Computed values

Formula; Symmetry; System; Method; Result; experiment
copper gallium oxide; Pna21, no. 33; -; DFT-HSE06; "calculated widest gap near the Fermi level 1.059 eV; calculated gap between filled and empty levels 1.059 eV"; band gap 1.47 eV (powder, diffuse reflectance absorption edge)
Y2Au2Bi; P4/mbm; -; DFT-HSE06; density of states within about 0.2 eV of the Fermi level 0.441 states/eV per atom; -
Pb4Cd3S5Te2; P1; -; DFT-PBEsol; "lattice constant a 4.149 Å; lattice constant b 9.275 Å; lattice constant c 10.10 Å"; -
KH3O2; P21/c, no. 14; -; revM11; "calculated widest gap near the Fermi level 11.46 eV; calculated gap between filled and empty levels 11.46 eV"; -
YAuBi2; P4/mmm, no. 123; -; vdW-DF-cx; density of states within about 0.4 eV of the Fermi level 0.491 states/eV per atom; -
Ba6PdAu2Ag; R3, no. 146; neutral Ba vacancy (site 2 of 2), 30-atom supercell; r²SCAN+SOC; density of states within about 0.4 eV of the Fermi level 0.699 states/eV per atom; -
ordered W0.5Mo0.5AlN2; P3m1, no. 156; -; DFT-PBEsol; "shear modulus (Hill average) 100.8 GPa; Young's modulus (Hill average) 266.1 GPa; elastic constant C11 376.3 GPa; elastic constant C12 165.5 GPa; elastic constant C13 153.2 GPa; elastic constant C33 536.2 GPa"; -
spinel titanium disulfide; -; -; SOGGA; calculated gap between filled and empty levels 0.000 eV; -